## ordered ScSe₀.₅S₀.₅ [P6₃/mmc, hexagonal]
MACE-MPA-0 (machine-learned potential) results
bulk modulus: 82 GPa

## LaGaSi [I41md]
r²SCAN results
density of states within about 0.2 eV of the Fermi level: 0.291 states/eV per atom

## Ba2ZrSnO6 [R-3]
SevenNet-0 (machine-learned potential) results
volume: 15 Å³ per atom

## SbAsN₆ [R3, rhombohedral]
PET-OMAD-S (machine-learned potential) results
bulk modulus: 91 GPa

## Sn₂ZnNiO₆ [R3, rhombohedral]
LDA results
largest spin moment on one atom: 1.535 μB

## rocksalt CaO, shear strain of +1.8% between the [110] and [001] directions
GGA-PBEsol results
energy relative to the unstrained cell: 1.060 meV/atom
shear stress: 1.393 GPa

## Cu₂PS₄ [I4̄2m, tetragonal]
LDA results
density of states within about 0.2 eV of the Fermi level: 0.928 states/eV per atom

## Cu₂CdO₃ [Pmmn, orthorhombic]
PBEsol+DMFT results
largest lasting moment of a d shell in the paramagnet: 0.825 μB
largest instantaneous moment of a d shell: 0.933 μB

## TeO2 [Pmc21]
LDA results
calculated smallest direct gap: 3.081 eV
measured: TeO2 (alpha-TeO2 (paratellurite), P41212): smallest direct gap = 3.79 eV (powder, diffuse reflectance spectroscopy)

## Mg3GaC [Pm-3m]
GGA-PBEsol results
formation energy: 0.1 eV per atom

## BaAs [C2/m, monoclinic], lattice parameters set to BaP values
SG4 results
calculated band gap: 0.0 eV

## CsRbAu2Te2Se4 [C2]
GGA-PBEsol results
remark: doubtful
mean electronic relative permittivity: 10.31
long-wavelength refractive index (mean over directions): 3.211

## Au₄MnHf [P4/mmm, tetragonal], 16 GPa
MACE-MPA-0 (machine-learned potential) results
lowest optical phonon at the zone centre (negative if imaginary): 72.00 cm⁻¹

## Ga2AlP2Sb [I-4m2]
GGA-PBEsol results
bulk modulus: 72 GPa

## ordered In₀.₈Ga₀.₂As₀.₂Sb₀.₈ [R3m, rhombohedral]
optB86b-vdW results
remark: doubtful: it includes the strain energy of another functional's geometry
formation energy: -0.1 eV per atom

## La₄Se₃SCl₄ [Pm, monoclinic], (001) plane strained biaxially by +2.4%, remaining dimensions unchanged
r²SCAN results
mean distance to the nearest neighbour: 2.991 Å
shortest distance from Cl to its first shell of neighbours: 2.928 Å
longest distance from Cl to its first shell of neighbours: 3.824 Å